crystal, space group, case, theory, remark, result, lab value
Nb2WMo3S6Se6, P-62m, -, GFN1-xTB (tight binding), doubtful: it relaxed to a cell whose proportions differ from the given one's by over 8%, mean density of states in a window of roughly ±0.4 eV centred on E_F 0.482 states/eV per atom; maximum zone-centre vibrational frequency of the computational cell 366.6 cm⁻¹; formation energy referenced to the P6̄m2 phases of WMoS₂Se₂ and NbMoS₂Se₂ -2.929 meV atom⁻¹, -
CdHgSSe, R3m, "(11-20) surface, 6.5 Å film", PBE+D3, doubtful: it includes the strain energy of another functional's geometry, surface energy per unit area 0.52 J m-2, -
Bi2O2Se, I4/mmm, -, GGA-PBE, -, formation energy per atom -0.97 eV atom⁻¹, "formation enthalpy -437.7 kJ/mol (298 K, temperature dependence of measured decomposition pressure)"
carbon, Fd3̄m, "(110)-oriented surface, 3.8 Å film, hydrogen-capped", r²SCAN+rVV10, -, ionization energy 3.96 eV, -
Mg₆SeSTe₄, C2/m, "neutral interstitial sulfur (Sᵢ), 36-atom cell", GGA-PBEsol, -, maximum displacement of a host atom from its unrelaxed position 0.993 Å, -
rock salt lanthanum monotelluride, -, -, AM05, -, mean density of states in a window of roughly ±0.4 eV centred on E_F 0.678 states/eV per atom, -
TiCu, P6̄m2, "(112̄0)-oriented surface, 6.8 Å film", GGA-PBEsol, doubtful: it includes the strain energy of another functional's geometry, surface energy per unit area 1.87 J m-2, -
ordered GaTe₀.₅Se₀.₅, P3m1, "freestanding sheet, 2 layers", revPBE+D3(BJ), -, hole effective mass (harmonic mean over directions) 1.311 mₑ, -
Ta₆InPb, Pm3̄, -, GGA-PBEsol, doubtful, mean density of states in a window of roughly ±0.4 eV centred on E_F 1.100 states/eV per atom, -
BeNi, Pm3̄m, "(110)-oriented surface, 7.3 Å film", r²SCAN, -, mean density of states in a window of roughly ±0.2 eV centred on E_F 0.460 states/eV per atom, -
Ge₂CO₂, I4̄m2, "freestanding sheet, 4 layers", LAK, doubtful, hole effective mass (harmonic mean over directions) 0.643 mₑ, -
ordered Cd₀.₄Zn₀.₆S, R3m, "(112̄0)-oriented surface, 3.9 Å film", GGA-PBEsol, -, ionization energy 6.14 eV, -